First-principles data

Compound	Space group	System	Functional	Remark	Result	experimental value
Sn$_2$GeSe$_3$	C2/c	-	TASK	doubtful: the gap is so narrow that the bands may be crossed or inverted	theoretical lowest direct band-gap energy E$_{dir}$ 0.111 eV	-
ZrTa$_3$Si$_2$C$_6$	P3m1	-	DFT-r2SCAN	-	density 7.955 g/cm^3; average nearest-neighbor distance 1.992 Å; lattice parameter along the a axis 3.318 Å; unit-cell parameter c 16.68 Å; mean bond length between the Zr site and its 4 nearest neighbours 2.160 Å	-
TaNb$_6$	I4/mmm	-	DFT-PBEsol	-	bulk modulus K 186 GPa	-
NaCl-type chromium monocarbide	-	(001) plane strained biaxially by -3%, remaining dimensions unchanged	DFT-PBEsol	-	density of states N(E) averaged over approximately E$_F$ ± 0.2 eV 0.964 states/eV per atom; mean Fermi speed 3.380 10⁵ m/s; max. atomic spin moment m$_s$ 0.003 μ_B; strain-induced change in total energy 38.72 meV per atom; ⟨σ$_∥$⟩ (tension positive) -29.25 GPa	-
Ta$_2$Pd$_2$GeSi	Pmc2$_1$	-	r2SCAN+D3(BJ)-ATM	-	density of states N(E) averaged over approximately E$_F$ ± 0.4 eV 0.492 states/eV per atom	-
tricopper antimonide	P6$_3$/mmc	-	SG4	-	density of states N(E) averaged over approximately E$_F$ ± 0.2 eV 0.247 states/eV per atom	-
Ir2ZnAl	Fm-3m	-	rVV10	-	theoretical electronic band gap 0.0 eV	-
Ti$_{12}$CO$_3$N$_2$	Cmm2	at 2.5 gigapascals	DFT-HSE06	-	density of states N(E) averaged over approximately E$_F$ ± 0.4 eV 0.364 states/eV per atom	-
Cd4ZnS5	I-4m2	-	PET-MAD-S 1.6+D3(BJ) (machine-learned potential)	-	isotropic shear modulus μ (Hill approximation) 17.63 GPa; isotropic Young's modulus in the Voigt–Reuss–Hill (VRH) scheme 48.48 GPa; single-crystal elastic constant C11 93.27 GPa; single-crystal elastic constant C12 39.59 GPa; single-crystal elastic constant C13 58.64 GPa; single-crystal elastic constant C33 82.90 GPa	-
Sr$_2$Sc$_2$Se$_5$	Ima2	-	DFT-HSE06	-	theoretical lowest direct band-gap energy E$_{dir}$ 2.234 eV	-
La5YSe4	I4/m	-	DFT-r2SCAN	-	V/N 30 Å3/atom	-
chromium disulfide	Fmm2	-	PBEsol+DMFT	-	theoretical electronic band gap 0.5 eV	-
B20 RuGe	-	-0.75% [001] uniaxial strain	DFT-HSE06	doubtful	theoretical lowest direct band-gap energy E$_{dir}$ 0.645 eV	unstrained RuGe (B20 cubic, P213): band gap = 0.15 eV (ceramic, electrical resistivity)
CaCu2Se2	P-3m1	-	DFT-PBEsol	-	V/N 19 Å3/atom	-
CaPd$_2$SiP	I4mm	-	DFT-r2SCAN	-	V/N 17 Å3/atom	-
ZnTeSe$_4$	P2/c	-	DFT-PBEsol	-	density 5.303 g/cm^3; average nearest-neighbor distance 2.421 Å; lattice parameter along the a axis 5.441 Å; lattice constant b 9.041 Å; unit-cell parameter c 6.642 Å; ∠(a, c) of the conventional cell 102.7 degrees	-